Calculated properties

Within PBEsol on HSE06 bands + SOC, MgZnSSe (P3m1) is found to have a 300 K ab-plane hole mobility μ_h of 30.74 cm2/V·s, a hole drift mobility μ_p (∥ c, T = 300 K) of 5.750 cm2/V·s, a hole mobility at room temperature averaged over directions in the strained plane of 30.74 cm2/V·s and a hole mobility perpendicular to the strained plane at room temperature of 5.750 cm2/V·s.

Experiment gives RbBiS2 (R-3m) a band gap of 1.36 eV (300 K, thermal gap). RbBiS2 (R-3m) was studied in mBJ, where its calculated E_gap equals 2.15 eV.

Within GGA-PBEsol, NiRu (R-3m) is found to have a ρλ figure of merit for basal-plane transport of 4.476 10⁻¹⁶ Ω m² and a c-axis resistivity scaling figure of merit (ρ_0λ) of 4.888 10⁻¹⁶ Ω m².

As measured, unstrained Ag2F (P-3m1) has a volume of 14.56 Å³/atom (diffraction). Within MACE-MPA-0 (machine-learned potential), anti-CdI2-type Ag2F (uniaxially strained by -1% along [1-100]) is found to have a volume per atom of 15.3 A^3/atom.

AgCuAl (P3m1) was studied in r²SCAN (remark: without LO-TO splitting), where its highest-frequency Γ mode without LO–TO splitting equals 292 cm⁻¹.

Within GFN1-xTB (tight binding), GaAlP2 (P-4m2) is found to have a B_0 of 70 GPa.

Within GGA-PBEsol, TiNi2Zr (Fm-3m) (at the lattice parameters of TiNi2Al) is found to have a net spin moment of 0.00 μB per atom.

BAlP2 (P-4m2) was studied in AM05, where its calculated E_gap equals 0.50 eV.

When unstrained GaN (P63mc) is measured, the Young's modulus is 294 GPa, the C11 is 390 GPa (298 K) and the C13 is 106 GPa (single crystal, 300 K). When unstrained GaN (wurtzite, P63mc) is measured, the shear modulus is 121 GPa (single crystal, indentation) and the C12 is 145 GPa. GaN (uniaxially strained by -3% along [0001]) was studied in GGA-PBEsol, where its G_VRH equals 105.9 GPa, its Young's modulus (Voigt–Reuss–Hill average) equals 270.8 GPa, its C11 equals 351.9 GPa, its C12 equals 139.4 GPa and its C13 equals 118.8 GPa.

In the lab, Al (Fm-3m) at ambient pressure shows a volume of 16.60 Å³/atom (diffraction). Al (Fm-3m) (at 12 GPa) was studied in MEAM (force field), where its volume per atom equals 14.7 A^3/atom.

Mg2ZnTe3 (I-4m2) was studied in GGA-PBEsol, where its B_0 equals 40 GPa.

Within PBE+D3(BJ), GaAlPSb (Pmm2) is found to have a volume per atom of 24.3 A^3/atom.

NaCl was studied in WC, where its hole effective mass (harmonic mean over directions) equals 1.290 m_e.

GaBPSb (P3m1) was studied in GGA-PBEsol (remark: doubtful), where its static ε_r equals 12.3.

In the lab, unstrained SiC (F-43m) shows a volume of 10.35 Å³/atom (diffraction). 3C-SiC (F-43m) (uniaxially strained by -1% along [001]) was studied in GGA-PBEsol, where its volume per atom equals 10.3 A^3/atom.

Within PET-OMAD-S (machine-learned potential), LiGaAl (P6_3/mmc) is found to have a G_VRH of 14.86 GPa, a Young's modulus (Voigt–Reuss–Hill average) of 40.78 GPa, a Poisson's ratio ν_H in the Hill approximation of 0.372, a longitudinal wave velocity of the polycrystalline aggregate of 4.554 km/s, an aggregate shear-wave velocity V_S of 2.054 km/s and a Debye temperature from elastic constants of 272.0 K.